Simulation summary

| formula | symmetry | case | measured | theory | remark | result |
|---|---|---|---|---|---|---|
| Sr2OSe | No. 166 | - | - | DFT (PBE) | - | electron effective mass 0.46 mₑ |
| HfZr2NbO8 | No. 82 | - | - | DFT (PBE) | - | crystallographic density Dx 7.080 g cm⁻³; ⟨dNN⟩ 2.032 Å; cell length a 5.102 Å; unit-cell parameter c 10.49 Å; average distance from the Nb site to its 4 nearest neighbors 1.975 Å |
| Sc2InAlO6 | R3 | - | - | SevenNet-l3i5 (machine-learned potential) | - | lowest optical phonon frequency at Γ (imaginary shown as negative) 158.8 1/cm |
| Mg3SSeTe | P3m1 | - | - | DFT-LDA | - | electron effective mass 0.20 mₑ |
| ScBiMn2O6 | R3 | - | - | DFT (PBE) | - | formation enthalpy -1.98 eV per atom |
| TiWSi4 | No. 38 | - | - | DFT (PBE) | - | DOS within ~0.2 eV of EF 0.528 states/eV per atom |
| VCo2NiSi2 | No. 26 | - | - | DFT (PBE) | - | cell volume per atom 11.8 Å3/atom |
| Heusler ScAg2In | - | in the unit cell of ScAg2Al | - | revPBE | - | DOS within ~0.2 eV of EF 0.371 states/eV per atom; mean carrier speed at the Fermi energy 6.246 10⁵ m/s |
| ordered Si2.5Ge0.5C2 | No. 8 | +0.5% strain applied along the [100] axis | - | DFT (PBEsol) | - | largest Si–ligand distance in the first coordination shell 1.969 Å; mean strain normal to the load axis -0.099 % |
| Cd4Zn2S3Se3 | No. 156 | - | - | PBE+D3(BJ) | doubtful: it includes the strain energy of another functional's geometry | formation enthalpy -0.64 eV per atom |
| As2Se3 | No. 12 | biaxial ε∥ = +1.5%, (100) plane | unstrained As2Se3 (C2/m): volume 23.13 Å³/atom (diffraction) | PBE+D3(BJ) | - | cell volume per atom 23.4 Å3/atom |
| ordered GaSe0.5S0.5 | - | nanosheet, uniaxially strained by +2% along a shortest lattice vector, transverse dimensions unchanged | - | revTPSS | doubtful | IP 5.96 eV |
| ordered Cd0.5Zn0.5S | No. 46 | biaxial ε∥ = -4.5%, (100) plane | - | PBE+D3 | - | calculated direct gap Eg,dir 1.384 eV |
| Sr3Hf3Al16 | No. 12 | biaxial ε∥ = -2%, (001) plane | - | DFT (PBE) | - | largest Al–ligand distance in the first coordination shell 3.349 Å; relative change in the (001) interplanar spacing 2.751 % |
| Y2Ni3Ge4 | Cmce | - | - | DFT (PBE) | - | cell volume per atom 16.3 Å3/atom |
| TiSiO4 | No. 12 | +1.5% strain applied along the [010] axis | - | PET-MAD-S 1.6+D3(BJ) (machine-learned potential) | - | cell volume per atom 9.9 Å3/atom |
| Zn4WO7 | No. 216 | biaxial ε∥ = +2%, (111) plane | - | DFT-LDA | - | cell length a 8.457 Å; crystallographic density Dx 6.126 g cm⁻³; ⟨dNN⟩ 1.901 Å; shortest O–neighbor distance in the first coordination shell 1.864 Å; largest O–ligand distance in the first coordination shell 1.949 Å; relative change in the (111) interplanar spacing -2.055 % |
| Ge2Ga2Te5 | No. 164 | - | - | r²SCAN+rVV10 | - | cell length a 4.091 Å; unit-cell parameter c 16.66 Å; crystallographic density Dx 6.345 g cm⁻³; ⟨dNN⟩ 2.812 Å; shortest Te–neighbor distance in the first coordination shell 2.714 Å; largest Te–ligand distance in the first coordination shell 3.063 Å |
| K2RuCl3Br3 | No. 160 | +3% biaxial strain in (0001), no Poisson relaxation | - | PET-OMat-S (machine-learned potential) | - | strain energy 3.839 meV atom⁻¹; ⟨σ∥⟩ (tension positive) 0.603 GPa |
| Rb2AgCrF6 | No. 225 | - | - | r2SCAN meta-GGA | - | max. atomic spin moment ms 2.880 Bohr magnetons |
| Ga2NP | No. 156 | P3m1 configuration, 38% heteroatomic pairs | - | MS2 | - | calculated bandgap 0.00 eV |
| BaSrTi2O6 | Cm | - | - | rigid-ion Morse (force field) | doubtful | cell volume per atom 12.4 Å3/atom |
| ordered PdGe0.5Si0.5 | No. 4 | - | - | PET-OMAD-S (machine-learned potential) | doubtful: it relaxed to a cell whose proportions differ from the given one's by over 8% | K0 146 GPa |
| NiTe | - | sheet | - | PW91+SOC | - | DOS within ~0.2 eV of EF 0.910 states/eV per atom |
| Rb2Pt3S4 | No. 69 | - | - | r2SCAN meta-GGA | - | formation enthalpy -0.86 eV per atom |
| InAl2Sb3 | No. 8 | Cm configuration, 50% heteroatomic pairs | - | MACE-MPA-0 (machine-learned potential) | - | cell volume per atom 31.8 Å3/atom |
| SrSnO3 | P4/mbm | - | - | DFT (PBE) | - | relative energy E_rel (reference: Pm-3m structure) -29.84 meV atom⁻¹ |
| MgPbZnS3 | No. 44 | - | - | DFT (PBE) | - | hole effective mass mh* harmonically averaged over directions 0.333 mₑ |
| ScCu2InO4 | No. 164 | - | - | PBE+U+D3(BJ)-ATM | - | lowest optical phonon frequency at Γ (imaginary shown as negative) 37.93 1/cm |
| TaPt3 | Pm-3m | - | - | MACE-MPA-0 (machine-learned potential) | - | formation enthalpy -0.54 eV per atom |
| ordered Hf0.5Zr0.5O2 | No. 7 | biaxial ε∥ = -1.5%, (001) plane | - | WC | doubtful | electron effective mass 1.93 mₑ |
| Pt3NiSi4 | Pm | -1% biaxial strain in the (001) plane | - | DFT (PBEsol) | - | cell length a 5.407 Å; unit-cell parameter b 3.491 Å; unit-cell parameter c 5.937 Å; crystallographic density Dx 11.21 g cm⁻³; ⟨dNN⟩ 2.369 Å; shortest Ni–neighbor distance in the first coordination shell 2.338 Å |